Calculated properties

Task: estimate the DFT-LDA result for Rb4Ca3CdCl12 in Im-3m (-0.75% uniaxial strain along [001]).
Answer: electron band mass 0.45 m0

Task: estimate the SevenNet-l3i5 (machine-learned potential) result for Ga2InAl2N5 in R3m (+2% biaxial strain in the (0001) plane).
Answer: total energy per atom referenced to zero strain 11.59 meV per atom and avg. in-plane stress (+ = tension) 9.064 GPa

Q: What does PBE+D3(BJ) give for a sheet of gallium(II) sulfide (remark: without LO-TO splitting)?
A: The highest Γ-point phonon frequency is 358 cm^-1.

In the lab, SiO2 (amorphous) shows an electron mass of 0.5 m_e (film, tunnelling effective mass, thermally grown thin oxide, Fowler-Nordheim tunnelling).
Task: estimate the r2SCAN meta-GGA result for α-quartz silicon dioxide.
Answer: electron band mass 0.49 m0

Task: estimate the DFT (PBEsol) result for Ge2SiN4 in Cc (-1% uniaxial strain along [010]).
Answer: theoretical VBM–CBM gap 2.60 eV

Task: estimate the DFT (PBE) result for W2CrO9 in Cmmm.
Answer: ΔEf -1.85 eV per atom

Task: estimate the revPBE result for Pb6S5Se in P-3m1 (+4.5% biaxial strain in the (0001) plane) (remark: doubtful: the gap is so narrow that the bands may be inverted).
Answer: harmonic mean of the directional hole effective masses 0.174 m0

Q: What does PET-OMAD-S (machine-learned potential) give for TiNbGe2Si2 in C2 (remark: without LO-TO splitting)?
A: The highest Γ-point phonon frequency is 363 cm^-1.

Q: What does r2SCAN meta-GGA give for Hf4Ti3N7 in R-3m (+3% uniaxial strain along [0001])?
A: The N(E) within ~0.4 eV of EF is 0.353 states/eV per atom, the total energy per atom referenced to zero strain is 11.12 meV per atom and the applied uniaxial stress (σ > 0 for tension) is 10.93 GPa.

Q: What does PET-OMat-S (machine-learned potential) give for Ni6Ge2Si in P-6?
A: The lowest Γ-point phonon frequency excluding acoustic modes (imaginary reported as negative) is 89.03 cm^-1.

Q: What does HSE03 give for LuCrAsS in P4/nmm?
A: The maximum atom-resolved spin moment is 3.258 Bohr magnetons.

Q: What does DFT (PBE) give for Mn5Ni8Sn3 in R-3m?
A: The average volume per atom is 13.5 Å3/atom.

As measured, ScCuO2 (R-3m) at ambient pressure has a volume of 12.75 Å³/atom (diffraction).
Task: estimate the DFT (PBEsol) result for delafossite ScCuO2 in R-3m (at 3 GPa).
Answer: average volume per atom 12.4 Å3/atom

Task: estimate the DFT (PBE) result for GaB2P3 in Cmc21.
Answer: theoretical smallest valence-to-conduction band gap at the same k-point 0.495 eV

Task: estimate the DFT (PBEsol) result for L12 triiron aluminide (spins alternating (111) planes).
Answer: average volume per atom 11.4 Å3/atom

Q: What does DFT (PBEsol) give for CoAgAl2 in P4/mmm (on the lattice of CoCuAl2)?
A: The mean NN distance is 2.448 Å and the ⟨d⟩ from the Ag site to its 14 NNs is 2.739 Å.

Task: estimate the PBEsol0 result for ScAlIn2O6 in R3 (-3% uniaxial strain along [0001]).
Answer: theoretical smallest valence-to-conduction band gap at the same k-point 4.858 eV

Q: What does r²SCAN+rVV10 give for SrEu3O4 in Pm-3m?
A: The net magnetization is 2.62 μ_B/atom.

Q: What does DFT (PBE) give for Zr2TiPdSi4 in Pm?
A: The average volume per atom is 16.7 Å3/atom.

Task: estimate the r2SCAN meta-GGA result for HoAgS2 in I41/amd (on the lattice of HoAgSe2).
Answer: net magnetization 1.00 μ_B/atom

In the lab, Ca3WO6 (P21/c) at ambient pressure shows a band gap of 3.6 eV (powder, diffuse reflectance).
Q: What does PBE0@PBE give for Ca3WO6 in R-3 (at 4 GPa)?
A: The theoretical VBM–CBM gap is 6.00 eV.

Task: estimate the DFT (PBEsol) result for HfSi2C3 in I-4m2 (remark: doubtful: the gap is so narrow that the bands may be inverted).
Answer: harmonic mean of the directional hole effective masses 0.616 m0

Task: estimate the PBE+D3(BJ) result for Zn2AsBr in P2.
Answer: harmonic mean of the directional hole effective masses 0.271 m0

Task: estimate the DFT-LDA result for RbTiSSe in Pmm2 (on the lattice of KTiSSe).
Answer: mean NN distance 2.494 Å and ⟨d⟩ from the Rb site to its 4 NNs 3.065 Å